HSE06 hybrid DFT run on Li3LaTi2Nb2O12 (Pn-3) finished: formation energy = -2.91 eV/atom
r2SCAN meta-GGA run on Bi1 Pd1 (P63/mmc, hexagonal) finished: volume = 22.6 Å³/atom [experiment: volume 22.04 Å³/atom (diffraction)]
a calculation of effective masses (r²SCAN on HSE06's structure, without spin-orbit coupling) run on H2 O1 Sr2 (P-3m1, trigonal) finished: holes' distance to the next band at their edge = 1.56 eV
HSE06 hybrid DFT run on S2 Se12 Si7 (I-4, tetragonal) finished: static dielectric constant = 3.7
r²SCAN+rVV10 run on Ba1 Te3 Zr1 (Pnma, orthorhombic) finished: shear modulus = 24 GPa, Young's modulus = 61 GPa
r²SCAN+rVV10 run on O6 Se2 Zr1 (Pa-3, cubic) finished: formation energy = -1.80 eV/atom [experiment: O6 Se2 Zr1 (phase not stated): formation enthalpy -1609.5 kJ/mol (298.15 K, HF solution calorimetry)]
r²SCANh, of the electrons alone, at long wavelengths run on Li2 O10 Sr4 (C2/m, monoclinic) finished: birefringence = 0.110, refractive index = 1.703
linear response in r²SCAN run on LiTa4C4 (I4/m) finished: electron-phonon coupling λ in r2SCAN = 0.44
r²SCAN+rVV10 run on O8 Sb2 Te1 (P21/c, monoclinic) finished: volume = 11.3 Å³/atom
r2SCAN meta-GGA run on Bi2 Cs1 Te5 Y6 (P3m1, trigonal) finished: formation energy = -1.45 eV/atom
r²SCAN+U, with HSE06's ε∞ run on MnTiGeO5 (P-1) finished: static dielectric constant = 68.1
r2SCAN meta-GGA run on BaLa4Ti4O15 (P-3c1) finished: electronic permittivity = 5.58, lowest optical vibration at Γ = 46 cm⁻¹, highest vibration at Γ, with the longitudinal shift = 765 cm⁻¹, mean frequency of the polar vibrations = 107 cm⁻¹
HSE06 hybrid DFT run on BiS2 (C2/m) finished: computed least direct gap = 1.46 eV
r2SCAN meta-GGA run on Be1 O7 Si2 Sr2 (P-421m, tetragonal) finished: volume = 12.5 Å³/atom
HSE06 hybrid DFT run on Al1 Ru4 Si1 Ta1 Ti1 (R3m, rhombohedral) finished: formation energy = -1.07 eV/atom
HSEsol run on Cu1 Li2 Sb1 (F-43m, cubic) finished: computed band gap = 0.95 eV